Calculated properties

orthorhombic ZnSrNaAs (space group Imm2)
functional: r2SCAN+D4
volume: 25 Å³/atom

trigonal In$_3$PAs$_2$ (space group P3m1)
functional: rMS-RPBEl
volume: 28 Å³/atom

tetragonal AlLaPAs (space group P-4m2)
functional: PET-OMAD-S (machine-learned potential)
volume: 28 Å³/atom

CdS (space group R3m)
functional: LDA
volume: 24 Å³/atom
lab value: CdS (F-43m): volume 24.81 Å³/atom (diffraction)

orthorhombic CuPSe (space group Pnma)
functional: AM05
volume: 19 Å³/atom

orthorhombic HgAuCsTe$_2$ (space group Cmme)
functional: r²SCAN
volume: 38 Å³/atom

NaInSnO4 (space group I-4)
functional: r²SCAN
volume: 18 Å³/atom

trigonal Al$_2$Ga$_4$Sb$_3$P$_3$ (space group P3m1)
functional: r²SCAN
volume: 25 Å³/atom

triclinic InB$_4$PSb$_2$As$_2$ (space group P1)
functional: PET-OMAD-S (machine-learned potential)
volume: 17 Å³/atom

TaVCu6Zn4 (space group I4/mmm)
functional: HSE06
volume: 13 Å³/atom

trigonal Co$_4$W$_3$Nb$_2$ (space group P-3m1)
functional: GGA-PBEsol
remark: doubtful: this method may have relaxed the cell to another structure than the given one
volume: 14 Å³/atom

trigonal HfSrP$_2$O$_8$ (space group P-3m1)
functional: GGA-PBEsol
volume: 14 Å³/atom

rhombohedral ScCsSeTe (space group R3m)
functional: optB88-vdW
volume: 32 Å³/atom

monoclinic NiRhHgMg$_3$ (space group C2)
functional: HISS
volume: 18 Å³/atom

cubic AlCa$_3$O (space group Pm-3m), uniaxial [110] strain of -1%
functional: MACE-MPA-0 (machine-learned potential)
volume: 23 Å³/atom

trigonal Cu$_3$O (space group P-31m)
functional: HSE12
volume: 11 Å³/atom

trigonal V$_6$CN$_2$ (space group P-31m)
functional: SevenNet-0 (machine-learned potential)
volume: 11 Å³/atom

ZnCN2 (space group I-42d)
functional: optB86b-vdW
volume: 13 Å³/atom
lab value: volume 13.16 Å³/atom (293 K, diffraction)

rhombohedral MoNa$_3$O$_3$F$_3$ (space group R3), -1.5% equibiaxial strain in (0001)
functional: PET-OMat-S (machine-learned potential)
volume: 14 Å³/atom
lab value: unstrained MoNa3O3F3 (R3): volume 13.31 Å³/atom (diffraction)

HfZrZnIn (space group P4mm)
functional: HSE06
volume: 20 Å³/atom

tetragonal PdMoTa$_2$ (space group P4/mmm)
functional: GGA-PBEsol
volume: 16 Å³/atom

tetragonal Rh$_3$Sb (space group I4/mmm)
functional: MS-PBEl
volume: 15 Å³/atom

Sb2CrO2Se3 (space group I4/mmm)
functional: GGA-PBEsol
volume: 17 Å³/atom

tetragonal Al$_4$W (space group I4/m)
functional: optB88-vdW
volume: 15 Å³/atom